formula & space group & case & method & remark & result & lab value \\
\hline
Mg5S3Te2 & I-4m2 & - & r2SCAN meta-GGA & - & volume per atom 26.6 Å3/atom & - \\
silver indium telluride (AgInTe2) & P-4m2 & - & GGA-PBEsol & without LO-TO splitting & highest optical phonon frequency at Γ 171 cm-1 & AgInTe2 (I-42d): highest zone-centre phonon = 168 cm⁻¹ (far-infrared reflectivity) \\
Gd3CsNa2S6 & C2/m & - & SevenNet-0 (machine-learned potential) & - & bulk modulus B 40 GPa & - \\
HfCuZn & P-6m2 & - & r2SCAN meta-GGA & - & formation enthalpy -0.19 eV per atom & - \\
Zr3SiSe & Cmcm & +1.6% biaxial strain in the (001) plane & GGA-PBEsol & - & minimum optical phonon frequency ω_min at the Γ point (imaginary modes negative) 77.12 cm-1 & - \\
CdB2TiO6 & R-3 & - & revPBE0 & - & minimum optical phonon frequency ω_min at the Γ point (imaginary modes negative) 134.5 cm-1 & - \\
SrPdSb & P63/mmc & - & r2SCAN+SOC & - & volume per atom 27.5 Å3/atom & - \\
Zr2Mo & P-3m1 & - & GGA-PBEsol & - & electronic density of states near the Fermi level (within about 0.2 eV) 1.245 states/eV per atom; unscreened plasma energy averaged over polarisation directions 4.490 eV; Drude ħω_p (ab-plane component) 4.138 eV; c-axis unscreened plasma energy 5.121 eV; bulk resistivity × MFP, directional mean 9.815 10⁻¹⁶ Ω m²; product of resistivity and electron mean free path in the ab plane 10.94 10⁻¹⁶ Ω m² & - \\
CaPd2P4 & I4/mmm & - & GGA-PBEsol & - & volume per atom 18.6 Å3/atom & - \\
MgB2SiO6 & R-3 & - & HSE06 hybrid DFT & - & minimum optical phonon frequency ω_min at the Γ point (imaginary modes negative) 287.2 cm-1 & - \\
Ni2Si3 & P63/mmc & - & HSE06 hybrid DFT & - & calculated band gap 0.00 eV & - \\
Y2ZrO5 & Cmcm & - & GGA-PBEsol & doubtful & reciprocal of the direction-averaged inverse hole effective mass 1.266 m₀ & - \\
Sc2Mn3Fe & R-3m & - & HSE06 hybrid DFT & - & electronic density of states near the Fermi level (within about 0.2 eV) 0.738 states/eV per atom; spin polarization near EF -36.46 %; largest on-site spin moment 4.106 μ_B & - \\
YCu2Zn3 & P6/mmm & - & r2SCAN meta-GGA & - & electronic density of states near the Fermi level (within about 0.2 eV) 0.444 states/eV per atom; unscreened plasma energy averaged over polarisation directions 5.709 eV; Drude ħω_p (ab-plane component) 5.336 eV; c-axis unscreened plasma energy 6.390 eV; bulk resistivity × MFP, directional mean 10.66 10⁻¹⁶ Ω m²; product of resistivity and electron mean free path in the ab plane 11.70 10⁻¹⁶ Ω m² & - \\
CaPbTe2 & R-3m & - & r2SCAN meta-GGA & - & volume per atom 34.0 Å3/atom & - \\
Mg3ZnAl3Ge2 & P-62m & - & DFT-LDA & - & electronic density of states near the Fermi level (within about 0.2 eV) 0.269 states/eV per atom & - \\
ZrSc2Pt3Pd3In3 & Imm2 & - & MACE-MPA-0 (machine-learned potential) & - & arithmetic mean of the Voigt and Reuss shear moduli 26.70 GPa; VRH Young's modulus 74.65 GPa; maximum zone-centre phonon frequency ω_max of the modelled cell 190.7 cm-1; Poisson's ratio (Voigt–Reuss–Hill average) 0.398; aggregate compressional wave velocity VP 3.794 km/s; transverse acoustic velocity vT in polycrystalline form 1.562 km/s & - \\
ZrMn2O6 & P-31m & at 10 GPa & r2SCAN meta-GGA & not the ground state; without LO-TO splitting & highest optical phonon frequency at Γ 810 cm-1 & - \\
Hf2PtSe3Te3 & Cm & -3% uniaxial strain along [010], other dimensions held & r2SCAN+D3(BJ) & - & minimum optical phonon frequency ω_min at the Γ point (imaginary modes negative) 43.64 cm-1 & - \\
RbMgBi & P4/nmm & -2.25% biaxial strain in the (110) plane & HSE06 hybrid DFT & - & calculated smallest direct gap 1.035 eV; strain energy 5.281 meV per atom; average in-plane normal stress (+ tensile, − compressive) -1.105 GPa & - \\
KMg2Cd2P3 & R-3m & on the lattice of KMg2Cd2As3 & PET-OMat-S (machine-learned potential) & without LO-TO splitting & highest optical phonon frequency at Γ 359 cm-1 & - \\
CaClI & C2/m & - & PBEsol+D3 & - & arithmetic mean of the Voigt and Reuss shear moduli 6.48 GPa; VRH Young's modulus 17.44 GPa; Poisson's ratio (Voigt–Reuss–Hill average) 0.346 & - \\
LaYSbC2 & I4mm & - & SCAN & doubtful & electronic density of states near the Fermi level (within about 0.2 eV) 0.348 states/eV per atom & - \\
Ag3Sc2Au2Zn & P-4m2 & - & GGA-PBEsol & - & formation enthalpy -0.43 eV per atom & - \\